Simulation summary

Within SevenNet-0 (machine-learned potential), RhNiAg4 (No. 47) (remark: without LO-TO splitting) is found to have a maximum zone-center phonon frequency (no LO-TO splitting) of 192 1/cm.
Within r2SCAN, InGaAl3As5 (No. 44) (at the lattice parameters of InGaAl3P5) (remark: without LO-TO splitting) is found to have a maximum zone-center phonon frequency (no LO-TO splitting) of 427 1/cm.
BiAlO3 (No. 99) (pressurized to 20 GPa) was studied in PBEsol (remark: without LO-TO splitting), where its maximum zone-center phonon frequency (no LO-TO splitting) equals 815 1/cm.
Within GFN1-xTB (tight binding), Bi2Se5 (No. 12) (remark: without LO-TO splitting) is found to have a maximum zone-center phonon frequency (no LO-TO splitting) of 219 1/cm.
Within PBEsol, Zr2NiZn (No. 123) (remark: without LO-TO splitting) is found to have a maximum zone-center phonon frequency (no LO-TO splitting) of 208 1/cm.
Within PBEsol+U, wurtzite ZnSe (No. 186) (remark: without LO-TO splitting) is found to have a maximum zone-center phonon frequency (no LO-TO splitting) of 214 1/cm. Experimentally, ZnSe (zinc blende, F-43m) has a highest zone-centre phonon of 205 cm⁻¹ (powder, 300 K, Raman scattering).
Within rev-vdW-DF2, 4H-SnS2 (No. 186) (-1% (0001) biaxial strain) (remark: without LO-TO splitting) is found to have a maximum zone-center phonon frequency (no LO-TO splitting) of 351 1/cm. Experiment gives unstrained SnS2 (P-3m1) a highest zone-centre phonon of 339 cm⁻¹ (single crystal, room-temperature far-infrared reflectivity).
Within PBEsol, Ba2AlTaO6 (No. 225) (pressurized to 15 GPa) (remark: without LO-TO splitting) is found to have a maximum zone-center phonon frequency (no LO-TO splitting) of 862 1/cm.